DFT results

We ran PBE0@PBE on LaLuO3 (#156) and found that its computed band gap is 6.60 eV. In the lab, LaLuO3 (perovskite, Pnma) shows an optical gap of 5.6 eV.
When ordered Ge0.25Si0.75O2 (#12) is calculated with DFT (r2SCAN), the computed band gap is 4.90 eV.
When TiO2 (#137) is calculated with r2SCAN0, the computed band gap is 5.09 eV. Experimentally, TiO2 (phase not stated) has a band gap of 3.3 eV.
When Pb2GeSiO8 (Pmmm) is calculated with revPBE, the computed band gap is 0.00 eV.
We ran HSEsol on Zr3Ge3N8 (#44) and found that its computed band gap is 1.83 eV.
We ran GW (G₀W₀@PBE) on BaPbSn2O6 (Amm2) and found that its computed band gap is 2.27 eV.
We ran LAK on CdInAlO4 (#160) (-0.75% biaxial strain in the (0001) plane) and found that its computed band gap is 1.60 eV.
We ran DFT (r2SCAN) on ordered SnS1.5Te0.5 (#5) (at 1.5 GPa) and found that its computed band gap is 1.59 eV.
We ran HSE06@PBE on InGaAl2N4 (#187) (at 2 GPa) and found that its computed band gap is 2.58 eV.
When a two-dimensional structure of PbO is calculated with DFT (PBE), the computed band gap is 2.55 eV.
When Al2TaNbS8 (#5) (+3% biaxial strain in the (001) plane) is calculated with HSE06@PBE, the computed band gap is 2.66 eV.
We ran LDA+SOC on Al3PAs2 (Imm2) and found that its computed band gap is 1.26 eV.
We ran r2SCAN+rVV10 on ordered MoS0.5Te1.5 (#44) and found that its computed band gap is 0.66 eV.
We ran GW (G₀W₀@PBE) on ScAl4GaN6 (#156) and found that its computed band gap is 4.29 eV.
We ran rSCAN on a two-dimensional structure of SbRhS4 and found that its computed band gap is 0.30 eV.
We ran DFT (LDA) on cubic Laves phase YRh2 (-2.25% biaxial strain in the (001) plane) and found that its computed band gap is 0.00 eV.
When ordered W0.5Mo0.5S2 (#164) is calculated with HSE06@PBE, the computed band gap is 1.40 eV. Experimentally, W0.5Mo0.5S2 (alloy, P63/mmc) has a band gap of 1.4 eV (photoluminescence at ambient conditions).
When InAlPAs (#25) (+4.5% shear strain between [100] and [001]) is calculated with PBE0, the computed band gap is 2.34 eV.
When rock-salt RbF (#225) (-1% biaxial strain in the (110) plane) is calculated with HSE06@PBE, the computed band gap is 7.58 eV. Experiment gives unstrained RbF (NaCl structure, Fm-3m) a band gap of 10.3 eV.
When PdIr3GeSi (#51) (at 3 GPa) is calculated with DFT (PBE), the computed band gap is 0.00 eV.
When hcp Cu (started as hcp) is calculated with DFT (PBEsol), the computed band gap is 0.00 eV. Experiment gives Cu (phase not stated) a band gap of 0 eV (a metal, no gap).
We ran HSE06@PBE on ordered Mg0.5Zn0.5Se (#160) (+1.5% uniaxial strain along [11-20]) and found that its computed band gap is 2.57 eV.
We ran HSE06@PBE on SnO2 (#137) and found that its computed band gap is 2.22 eV. In the lab, SnO2 (phase not stated) shows a band gap of 3.6 eV (macroscopic bulk).
When Mg3H4O5 (#164) (+2% uniaxial strain along [1-100]) is calculated with PBE0@PBE, the computed band gap is 6.67 eV.